{"formula": "TaCs4SbCl12", "sg": "P4/mmm, No. 123", "xc": "r2SCAN+rVV10", "calculated E_gap [eV]": 0.5}
{"formula": "rubidium nickel sulfide RbNi2S3", "sg": "R-3m, No. 166", "xc": "DFT-HSE06", "calculated E_gap [eV]": 1.4}
{"formula": "NiMn2P3O9F3", "sg": "P-3m1", "xc": "r2SCAN+rVV10", "calculated E_gap [eV]": 2.3}
{"formula": "Sr2CuUO6", "sg": "P4/mmm", "xc": "r2SCAN+U", "calculated E_gap [eV]": 0.8}
{"formula": "Al2CdSeS3", "sg": "Pc, No. 7", "xc": "DD-r2SCANH with spin-orbit coupling", "calculated E_gap [eV]": 4.5}
{"formula": "magnesium thallium antimonide Mg4TlSb3", "sg": "P4/mmm, No. 123", "xc": "DFT-HSE06", "calculated E_gap [eV]": 0.5}
{"formula": "calcium aluminum oxide CaAl2O4", "sg": "Fd-3m, No. 227", "xc": "r2SCANh", "calculated E_gap [eV]": 5.9}
{"formula": "Na4TlI5", "sg": "I4/m", "xc": "DFT-HSE06", "calculated E_gap [eV]": 3.8}
{"formula": "manganese bromide Mn3Br8", "sg": "C2/m, No. 12", "xc": "r2SCAN+rVV10", "calculated E_gap [eV]": 0.0}
{"formula": "cesium lithium vanadium oxide Cs2LiVO4", "sg": "I-4, No. 82", "experiment": "Cs2LiVO4 (Cmc21): optical gap = 3.7 eV (at an unstated temperature, by diffuse reflectance, on a polycrystalline sample)", "xc": "DFT-HSE06", "calculated E_gap [eV]": 5.4}
{"formula": "intermetallic VPtBe", "sg": "P63/mmc, No. 194", "case": "nonmagnetic calculation", "xc": "DFT-r2SCAN", "calculated E_gap [eV]": 0.0}
{"formula": "rubidium molybdenum oxide RbMo4O12", "sg": "C2/m, No. 12", "case": "nonmagnetic calculation", "xc": "r2SCAN+rVV10", "calculated E_gap [eV]": 0.0}